Simulation summary

formula; space group; case; functional; remark; bulk modulus [GPa]; measured
Pt2Pd3; I4/mmm; -; DFT (PBEsol); -; 239; -
Ba2SrI6; P-62m; -; DFT (PBEsol); -; 27; -
Al3MnPb2Y3; P-62m, No. 189; -; MACE-MPA-0 (machine-learned potential); -; 69; -
AsSiZr3; Cmcm, No. 63; -; DFT (PBEsol); -; 123; -
Co3RhTi4; P4/mmm, No. 123; -; MACE-MPA-0 (machine-learned potential); -; 165; -
Pt7Rh2; Fmmm, No. 69; -; PET-OMat-S (machine-learned potential); -; 234; -
CoNi3Cu4; P-4m2; -; DFT (PBEsol); -; 198; -
In3PdRh2Y3; P-62m, No. 189; -; PET-OMAD-S (machine-learned potential); -; 99; -
BiGaO6Te; P312, No. 149; -; DFT (r2SCAN); -; 152; -
MnFe5Ni2; Pmmm; -; MACE-MPA-0 (machine-learned potential); -; 161; -
epsilon-Ti2N; P42/mnm; -; DFT (PBEsol); -; 220; -
Ag2AuPdSn2; P4/nmm, No. 129; -; PET-OMat-S (machine-learned potential); -; 81; -
ZrMn6GaSn5; P-6m2; -; DFT (PBEsol); -; 133; -
ordered LiAlSe0.5S1.5; Amm2, No. 38; P1-type order, 50% pairs of dissimilar atoms; PET-OMAD-S (machine-learned potential); -; 40; -
Al2N4ScY; R3m, No. 160; -; SevenNet-l3i5 (machine-learned potential); -; 193; -
Ca2AgHgAs2; P-6m2; -; MACE-MPA-0 (machine-learned potential); -; 40; -
TaPt3S3Se5; P3m1; -; r²SCAN+D3(BJ); -; 45; -
A15 SiV3; Pm-3n, No. 223; -; PET-OMat-S (machine-learned potential); -; 173; bulk modulus = 176 GPa (300 K)
HgMg5Se4Te2; P3m1; -; DFT (PBEsol); -; 44; -
Al4Co5Fe; P4/mmm, No. 123; -; DFT (PBEsol); -; 197; -
CoMo2Ni2Si4; P3m1, No. 156; -; DFT (PBEsol); -; 192; -
CeGd2In3; P4/mmm, No. 123; -; PET-OMat-S (machine-learned potential); -; 40; -
AgAuC4N4; P2/c, No. 13; -; PET-OMAD-S (machine-learned potential); doubtful: it relaxed to a cell whose proportions differ from the given one's by over 8%; 20; -
ordered Cd0.75Zn0.25Te0.5Se0.5; Pm, No. 6; P1-type order, 58% pairs of dissimilar atoms; PET-OMAD-S (machine-learned potential); -; 47; -
ordered NiGe0.5Si0.5; P4/nmm, No. 129; -; PET-OMat-S (machine-learned potential); -; 151; -
HfNi3P4PdTi2; Pm, No. 6; -; DFT (PBEsol); -; 176; -
AuCuK2Se2; C2/m, No. 12; using the Rb2AuCuSe2 cell parameters; DFT (PBEsol); -; 11; -
GeIrTi; P-6m2, No. 187; -; DFT (PBEsol); -; 212; -
Al6Si5; R-3c; on the lattice of Al6Ge5; DFT (r2SCAN); -; 68; -
FeMn2S4; C2/m; -; DFT (PBEsol); -; 139; -
AlAsGa2N2; Imm2, No. 44; -; MACE-MPA-0 (machine-learned potential); doubtful: it relaxed to a cell whose proportions differ from the given one's by over 8%; 98; -
Si3TiZr; Cmmm, No. 65; -; DFT (PBEsol); -; 121; -